Calculated properties

PBE predicts that a sheet of lead(II) bromide (PbBr2) (remark: doubtful) has a hole mass (harmonic mean over directions) of 2.432 m_e.
PBEsol predicts that a sheet of TiMoS2Se2 (remark: doubtful) has a work function of 5.45 eV.
PBE predicts that Fe2Co3Ni3 [P-4m2] has a magnetic moment of 1.51 μB/atom.
HSE06 predicts that ScYGaN3 [P3m1] (constrained to the ScInGaN3 lattice) has a computed band gap of 1.72 eV.
PBE0@PBE gives ordered W0.75Mo0.25Se3 [P4] a computed smallest direct gap of 1.433 eV.
PBE gives orthorhombic MnNiGe [Pnma] (+3.6% uniaxial strain along [010]) (remark: doubtful) a uniaxial stress, positive in tension of 3.853 GPa.
PBE predicts that CaZn2Te3 [P3m1] (pressure: 2 GPa) has a volume of 32.0 Å³/atom.
PBEsol predicts that MoWAl2N4 [P3m1] (-0.75% [0001] uniaxial strain) has a volume of 11.0 Å³/atom.
PET-OMat-S (machine-learned potential) predicts that trigonal Te [P3121] has an elastic constant C44 of 22.77 GPa, a Poisson's ratio (Hill average) of 0.295, a longitudinal speed of sound in a polycrystal of 2.570 km/s, a transverse speed of sound in a polycrystal of 1.385 km/s and an elastic Debye temperature of 140.5 K. Experiment gives it a C44 of 31.2 GPa (trigonal, single crystal), a Poisson's ratio of 0.33 (hexagonal), a longitudinal speed of sound of 2610 m/s (hexagonal, 293 K), a transverse speed of sound of 1.41 km/s (polycrystal, 98% dense, ultrasonic pulse-echo) and a Debye temperature of 153 K (low temperature limit).
PBEsol predicts that MnRh2Lu [Fm-3m] has an elastic constant C12 of 124.5 GPa, an elastic constant C44 of 60.71 GPa, a largest spin moment on one atom of 3.695 μB, a Poisson's ratio (Hill average) of 0.340, a longitudinal speed of sound in a polycrystal of 4.512 km/s and a transverse speed of sound in a polycrystal of 2.220 km/s.
rigid-ion Morse (force field) predicts that ordered Sn0.5Si0.5O2 [Cmmm] (+1% biaxial strain parallel to (001)) has a volume of 10.2 Å³/atom.
r2SCAN gives Ru2Rh3Co3 [P3m1] a density of states within about 0.2 eV of the Fermi level of 1.020 states/eV per atom, a spin polarisation near the Fermi level of -31.17 % and a largest spin moment on one atom of 2.091 μB.
MACE-MPA-0 (machine-learned potential) predicts that Sr2SbPO6 [Fm-3m] (remark: without LO-TO splitting) has a highest zone-center phonon of 746 cm-1.
LDA gives TiCoNi2Al2 [Amm2] (-0.8% [010] uniaxial strain) a computed band gap of 0.00 eV.
HSE06@PBE gives PtPdF8 [C2] (+0.5% [100] uniaxial strain) (remark: doubtful: the step to a band edge, which was taken from another method's bands, may not hold here) a computed band gap of 2.24 eV.
PBEsol predicts that BiGaO3 [C2/m] has a volume of 14.3 Å³/atom.
PET-OMat-S (machine-learned potential) gives PbZn2PAs [P4mm] (remark: without LO-TO splitting) a highest zone-center phonon of 216 cm-1.
PBEsol gives InSb2AlN4 [P-4m2] a density of states within about 0.2 eV of the Fermi level of 0.351 states/eV per atom.
PBEsol gives Ga2Al2Sb3P [P3m1] (-1.5% biaxial strain parallel to (0001)) a volume of 26.0 Å³/atom.
PBEsol gives a sheet of Bi3SbTe6 an ionization potential of 5.27 eV.
PBE gives indium(III) phosphide (InP) a shear modulus (Hill average) of 31.31 GPa, a Young's modulus (Hill average) of 79.87 GPa and an energy relative to the wurtzite structure of -5.77 meV/atom. When it is measured, the shear modulus is 34 GPa and the Young's modulus is 95 GPa (polycrystal).
HSE06 gives a sheet of ScSbI6 an electron affinity of 3.45 eV.
PBE gives Zr3Mo2Si3 [P63/mcm] a formation energy of -0.72 eV/atom.
PBEsol predicts that barium ditelluride (BaTe2) [I4/mcm] (-1% biaxial strain parallel to (001)) has a strain normal to the (001) plane of 0.909 %.